PbS (Fm-3m), on the lattice of PbSe; GGA-PBE; shear modulus (Hill average): 24.10 GPa; Young's modulus (Hill average): 58.03 GPa; elastic constant C11: 73.42 GPa; elastic constant C12: 12.25 GPa; elastic constant C44: 20.54 GPa [experimental value: unstrained PbS (Fm-3m): shear modulus = 27.9 GPa (isotropic average of measured elastic constants); unstrained PbS (cubic, Fm-3m): C12 = 29.8 GPa, C44 = 24.8 GPa; unstrained PbS (galena, Fm-3m): Young's modulus = 83.3 GPa, C11 = 127 GPa (single crystal, 298 K)]
NbMo<sub>3</sub> (Cmmm, no. 65), uniaxial strain ε = -2% along [010]; GGA-PBEsol; volume: 16 Å³/atom
14H-SiC, uniaxial strain ε = +0.8% along [11-20]; GGA-PBEsol; lattice constant a: 3.083 Å; lattice constant c: 35.24 Å; density: 3.198 g/cm³; mean distance to the nearest neighbour: 1.887 Å; shortest distance from Si to its first shell of neighbours: 1.886 Å; longest distance from Si to its first shell of neighbours: 1.895 Å [experimental value: unstrained SiC (P3m1): a = 3.08, c = 35.277 Å (diffraction); unstrained SiC (phase not stated): density = 3211 kg/m³ (whisker)]
SnZnS<sub>2</sub> (R3m, no. 160), ε<sub>biax</sub> = +2.4% in the (0001) plane; DFT-LDA; energy relative to the unstrained cell: 9.223 meV/atom; mean in-plane stress, positive in tension: 2.662 GPa
MoS<sub>2</sub>, two-dimensional crystal, uniaxial ΔL/L<sub>0</sub> = -1.6% along the in-plane direction orthogonal to a shortest lattice vector; HSE06@PBE; ionization potential: 6.1 eV
SnPbGe<sub>2</sub>Se<sub>4</sub> (Pm, no. 6), ε<sub>biax</sub> = +2.25% in the (001) plane; GW (G₀W₀@PBE); calculated band gap: 1.0 eV
ordered SrBiO<sub>2</sub>Br<sub>0.5</sub>Cl<sub>0.5</sub> (Amm2, no. 38); GGA-PBEsol; calculated smallest direct gap: 3.306 eV
PbInO<sub>3</sub> (Pm-3m, no. 221); MACE-MPA-0 (machine-learned potential); shear modulus (Hill average): 36.28 GPa; Young's modulus (Hill average): 96.15 GPa; highest zone-centre vibration of the computed cell: 668.9 cm⁻¹; Poisson's ratio (Hill average): 0.325; longitudinal speed of sound in a polycrystal: 4.119 km/s; transverse speed of sound in a polycrystal: 2.097 km/s
BiSbO4 (Cmmm), +0.8% biaxial strain in the (001) plane; r²SCAN+SOC; hole mass (harmonic mean over directions): 0.705 m_e
ordered Hf<sub>0.4</sub>Ti<sub>0.6</sub>N (R-3m, no. 166), ε<sub>biax</sub> = +2% in the (0001) plane; GGA-PBE; lattice constant a: 3.171 Å; lattice constant c: 37.03 Å; density: 8.813 g/cm³; mean distance to the nearest neighbour: 2.197 Å; shortest distance from N to its first shell of neighbours: 2.149 Å; longest distance from N to its first shell of neighbours: 2.234 Å
Pb3Ti2SnO9 (Cm); revPBE; calculated band gap: 2.2 eV
ordered SrZr<sub>0.5</sub>Ti<sub>0.5</sub>O<sub>3</sub> (P4mm, no. 99); MACE-MPA-0+D3(BJ) (machine-learned potential); formation energy: -3.4 eV/atom
GdLa<sub>2</sub>V<sub>2</sub>C<sub>6</sub> (I4/mmm, no. 139); PBE+U; largest spin moment on one atom: 6.850 μB
ordered GeS<sub>0.25</sub>Se<sub>0.25</sub>Te<sub>0.5</sub> (Pm, no. 6); PET-MAD-S 1.6 (machine-learned potential); bulk modulus: 27 GPa
BaSnO2 (R3m); SCAN (remark: doubtful: it includes the strain energy of another functional's geometry); formation energy: -2.0 eV/atom
YIn4N5 (I4/m); GFN1-xTB (tight binding); volume: 8 Å³/atom
In<sub>2</sub>GaAs<sub>3</sub> (P3m1, no. 156); GGA-PBEsol; volume: 26 Å³/atom
ThRu2Sn2 (I4/mmm); AM05; formation energy: -0.3 eV/atom
ordered W<sub>0.5</sub>Mo<sub>0.5</sub>S<sub>2</sub>, two-dimensional crystal, keeping the WMoSe<sub>4</sub> lattice; PBE0@PBE; electron affinity: 4.1 eV
ordered W<sub>0.5</sub>Mo<sub>0.5</sub>O<sub>3</sub> (P2<sub>1</sub>, no. 4), uniaxial strain ε = -1.5% along [010]; PBE0@PBE; calculated smallest direct gap: 3.573 eV
Cs<sub>4</sub>HfSnI<sub>12</sub> (R-3m, no. 166); GGA-PBE (remark: doubtful); hole mass (harmonic mean over directions): 1.021 m_e
MoSSe (P-6m2); GFN1-xTB (tight binding) (remark: doubtful: it relaxed to a cell whose proportions differ from the given one's by over 8%); calculated band gap: 0.5 eV [experimental value: MoSSe (Janus 1H monolayer, P3m1): optical gap = 1.75 eV (monolayer, 77 K, photoluminescence)]
BeCdSeTe (P3m1, no. 156); PBE0@PBE; calculated band gap: 2.8 eV
Ga<sub>2</sub>AlAs<sub>3</sub> (P3m1, no. 156); GGA-PBE; calculated smallest direct gap: 0.773 eV
AlGaPAs (Cm); PBE0; calculated band gap: 2.7 eV
PbSi<sub>4</sub>Ge<sub>5</sub> (R3m, no. 160); MACE-MPA-0 (machine-learned potential); shear modulus (Hill average): 30.91 GPa; Young's modulus (Hill average): 80.57 GPa; elastic constant C11: 115.3 GPa; elastic constant C12: 44.54 GPa; elastic constant C13: 42.85 GPa; elastic constant C33: 124.3 GPa
TiSn2S3Se3 (P3m1); LAK (remark: doubtful: it includes the strain energy of another functional's geometry); formation energy: -0.7 eV/atom
Ba<sub>2</sub>ZrNbO<sub>6</sub> (P4/mmm, no. 123), uniaxial strain ε = -4.5% along [001]; r²SCAN; density of states within about 0.2 eV of the Fermi level: 0.206 states/eV per atom
Hf<sub>3</sub>NbSe<sub>8</sub> (Pm-3m, no. 221), at a pressure of 4.5 GPa; GGA-PBEsol (remark: doubtful: the average over energy may be far from the value at the Fermi level itself, and can even change the other way); density of states within about 0.4 eV of the Fermi level: 0.615 states/eV per atom
AgAuF<sub>4</sub> (I4/mcm, no. 140); GGA-PBEsol (remark: doubtful: it includes the strain energy of another functional's geometry); formation energy: -1.0 eV/atom
ordered Ta<sub>0.6</sub>Nb<sub>0.4</sub>C (R-3m, no. 166), uniaxial strain ε = +2% along [11-20]; PET-OMat-S (machine-learned potential); volume: 11 Å³/atom
ordered In<sub>0.2</sub>Ga<sub>0.8</sub>N (R3m, no. 160), ε<sub>biax</sub> = +3% in the (0001) plane; DFT-LDA; volume: 12 Å³/atom